Compound & Symmetry & System & Theory & Result & expt. \\
\hline
C2 Hf1 Zr1 & No. 166 & - & MS2 & density of states within about 0.2 eV of the Fermi energy 0.136 states/eV per atom & - \\
Nb1 Se5 Ta1 & No. 38 & at 1 GPa & DFT (PBE) & density of states within about 0.2 eV of the Fermi energy 0.585 states/eV per atom & - \\
Ag1 Ta3 W4 & No. 6 & - & DFT (r2SCAN) & density of states within about 0.2 eV of the Fermi energy 0.684 states/eV per atom & - \\
Co1 Cu1 Ti2 & No. 11 & - & rev-vdW-DF2 & density of states within about 0.2 eV of the Fermi energy 1.008 states/eV per atom & - \\
3R-TaS₂ & - & - & DFT (LDA) & density of states within about 0.2 eV of the Fermi energy 0.742 states/eV per atom; average Fermi velocity 2.784 10⁵ m/s; Hill-averaged shear modulus G_H 39.34 GPa; Hill Young's modulus E_H 98.55 GPa; stiffness matrix element C11 217.9 GPa; stiffness matrix element C12 72.08 GPa & - \\
C1 Co2 S1 & No. 31 & - & DFT (PBE) & density of states within about 0.2 eV of the Fermi energy 0.772 states/eV per atom & - \\
Ru1 Si2 Ti1 & No. 31 & - & DFT (PBEsol) & density of states within about 0.2 eV of the Fermi energy 0.615 states/eV per atom & - \\
C1 Ge1 Si2 & No. 160 & -0.8% biaxial strain in the (0001) plane & DFT (PBE) & density of states within about 0.2 eV of the Fermi energy 0.221 states/eV per atom; average in-plane stress (tensile positive) -0.309 GPa & - \\
Pt & - & - & DFT (r2SCAN) & density of states within about 0.2 eV of the Fermi energy 1.773 states/eV per atom; average Fermi velocity 4.189 10⁵ m/s & - \\
N5 Nb4 Ta1 & No. 12 & - & revTPSS & density of states within about 0.2 eV of the Fermi energy 0.367 states/eV per atom & - \\
hcp Ru & P63/mmc & -1% biaxial strain in the (0001) plane & optB88-vdW & density of states within about 0.2 eV of the Fermi energy 0.815 states/eV per atom; average Fermi velocity 6.853 10⁵ m/s; average in-plane stress (tensile positive) -6.742 GPa & - \\
Cu2 Ni1 Zn1 & No. 123 & +1.6% uniaxial strain along [110] & revPBE & density of states within about 0.2 eV of the Fermi energy 0.287 states/eV per atom; average Fermi velocity 6.341 10⁵ m/s & - \\
B2 PdAl & Pm-3m & -1% biaxial strain in the (110) plane & DFT (PBEsol) & density of states within about 0.2 eV of the Fermi energy 0.308 states/eV per atom; average Fermi velocity 10.63 10⁵ m/s; strain energy E_s 2.415 meV atom⁻¹; average in-plane stress (tensile positive) -2.853 GPa & - \\
Mo1 Re1 S3 Te1 & No. 156 & - & DFT (r2SCAN) & density of states within about 0.2 eV of the Fermi energy 0.350 states/eV per atom & - \\
Ge1 Mo1 Si3 V1 & No. 38 & - & WC & density of states within about 0.2 eV of the Fermi energy 0.363 states/eV per atom & - \\
Ni2 Re1 Sn1 & No. 225 & on the lattice of Ni2MnSn & DFT (r2SCAN) & density of states within about 0.2 eV of the Fermi energy 0.660 states/eV per atom; average Fermi velocity 3.386 10⁵ m/s; near-E_F spin polarization 3.17 %; highest spin moment of any atom 1.387 μ_B & - \\
Ge2 Ni1 Pd1 & No. 31 & -0.8% biaxial strain in the (010) plane & optB86b-vdW & density of states within about 0.2 eV of the Fermi energy 0.284 states/eV per atom; strain energy E_s 0.894 meV atom⁻¹; average in-plane stress (tensile positive) -1.014 GPa & - \\
Au5Ag & P2/m & - & DFT (PBEsol) & density of states within about 0.2 eV of the Fermi energy 0.270 states/eV per atom & - \\
Cu3 Ir2 Ni1 & No. 164 & - & revTPSS & density of states within about 0.2 eV of the Fermi energy 0.911 states/eV per atom; near-E_F spin polarization -16.26 %; highest spin moment of any atom 0.699 μ_B & - \\
Al1 Cu1 Ru1 & No. 156 & at 9 GPa & DFT (PBEsol) & density of states within about 0.2 eV of the Fermi energy 0.692 states/eV per atom; average Fermi velocity 3.058 10⁵ m/s & - \\
Au4 B1 Cl1 N2 & No. 123 & - & DFT (r2SCAN) & density of states within about 0.2 eV of the Fermi energy 0.147 states/eV per atom & - \\
C3 Ge2 Si5 & No. 8 & +2.4% uniaxial strain along [001] & PBE+D3 & density of states within about 0.2 eV of the Fermi energy 0.222 states/eV per atom & - \\
Pt6GaBi & P4/mmm & - & PW91 & density of states within about 0.2 eV of the Fermi energy 0.492 states/eV per atom & - \\
Ge2 Nb1 Ti1 & No. 65 & - & LAK & density of states within about 0.2 eV of the Fermi energy 0.481 states/eV per atom; average Fermi velocity 4.472 10⁵ m/s & - \\
Cd1 In1 & No. 59 & -4.5% biaxial strain in the (001) plane & PBE+D3 & density of states within about 0.2 eV of the Fermi energy 0.412 states/eV per atom & - \\
Co4 Mo1 Ti1 & No. 216 & - & optB88-vdW & density of states within about 0.2 eV of the Fermi energy 1.750 states/eV per atom & - \\
Ge1 Pd1 Pt3 Si3 & No. 6 & +3% biaxial strain in the (100) plane, other dimensions held & vdW-DF2 & density of states within about 0.2 eV of the Fermi energy 0.359 states/eV per atom; strain energy E_s 20.60 meV atom⁻¹; average in-plane stress (tensile positive) 5.436 GPa & - \\
Al & - & at 8 GPa & AM05 & density of states within about 0.2 eV of the Fermi energy 0.365 states/eV per atom; average Fermi velocity 14.58 10⁵ m/s; direction-averaged ω_p 12.29 eV; (ρλ)_avg over directions 5.183 10⁻¹⁶ Ω m² & Al (Fm-3m) at ambient pressure: product of resistivity and mean free path = 7.6 10⁻¹⁶ Ω m² (single crystal, by Fuchs' model, residual resistivity against thickness); Al (fcc, Fm-3m) at ambient pressure: plasma energy = 14.75 eV (optical) \\
WPBr & P-6m2 & - & PBE+D3(BJ) & density of states within about 0.2 eV of the Fermi energy 0.828 states/eV per atom & - \\
O2 Pb1 Te1 Ti1 & No. 107 & - & DFT (r2SCAN) & density of states within about 0.2 eV of the Fermi energy 0.255 states/eV per atom & - \\
B1 Ga1 Sb2 & No. 160 & - & PBEsol+SOC & density of states within about 0.2 eV of the Fermi energy 0.068 states/eV per atom & - \\
Nb1 W4 & No. 166 & - & DFT (PBEsol) & density of states within about 0.2 eV of the Fermi energy 0.391 states/eV per atom; direction-averaged ω_p 7.218 eV; ab-plane unscreened plasma frequency 7.163 eV; c-axis Drude plasma frequency 7.327 eV; (ρλ)_avg over directions 8.935 10⁻¹⁶ Ω m²; ab-plane ρ × λ 9.232 10⁻¹⁶ Ω m² & - \\